DFT results

Q: What does TM give for CaMgS₂ (Cmcm)?
A: The volume is 21.9 Å³/atom.

Q: What does rVV10 give for Sr₂TeI₂ (P3̄m1)?
A: The volume is 42.1 Å³/atom.

Q: What does GGA-PBEsol give for Rb₂K₂SeS (Pmn2₁) (-0.5% equibiaxial strain in (010))?
A: The volume is 33.1 Å³/atom.

Task: estimate the GGA-PBEsol result for CsSc2F7 (Cmmm).
Answer: volume 14.7 Å³/atom

Task: estimate the GGA-PBEsol result for MgZrCo (Cmcm) (external pressure of 9 GPa).
Answer: volume 16.4 Å³/atom

Task: estimate the GGA-PBEsol result for kesterite Ag₂ZnSiS₄ (+1.6% uniaxial deformation along [110]).
Answer: volume 20.2 Å³/atom

Task: estimate the HSE result for Cd5SSeTe3 (R3m) (-1.6% uniaxial strain along [0001]).
Answer: volume 31.7 Å³/atom

Task: estimate the PET-OMat-S (machine-learned potential) result for PbSi₈C (R3m).
Answer: volume 19.9 Å³/atom

Task: estimate the r²SCAN result for hexagonal delafossite YCuO₂.
Answer: volume 15.3 Å³/atom

Task: estimate the HSE result for Ba₂LiAuAs₂ (P6̄m2).
Answer: volume 27.3 Å³/atom

Q: What does PET-OMat-S+D3(BJ) (machine-learned potential) give for ZrSn₂S₃Se₃ (P3m1) (-0.5% equibiaxial strain in (0001))?
A: The volume is 23.9 Å³/atom.

Task: estimate the rVV10 result for NS (P21/c) (at 6 GPa).
Answer: volume 13.9 Å³/atom

Q: What does HSEsol give for La2Pt2Zn (C2/m)?
A: The volume is 22.2 Å³/atom.

Task: estimate the rev-vdW-DF2 result for CaAuZn2Sn (Fmm2).
Answer: volume 22.0 Å³/atom

Q: What does r²SCAN give for orthorhombic OsB2 (Pmmn) (at 6 GPa)?
A: The volume is 9.0 Å³/atom.
Measurements on OsB2 (Pmmn) at ambient pressure find a volume of 9.18 Å³/atom (diffraction).

Task: estimate the DFT-LDA result for TiPdGe (F4̄3m) (-1.5% equibiaxial strain in (110)).
Answer: volume 16.3 Å³/atom
When unstrained TiPdGe (P-62m) is measured, the volume is 15.52 Å³/atom (293 K, diffraction).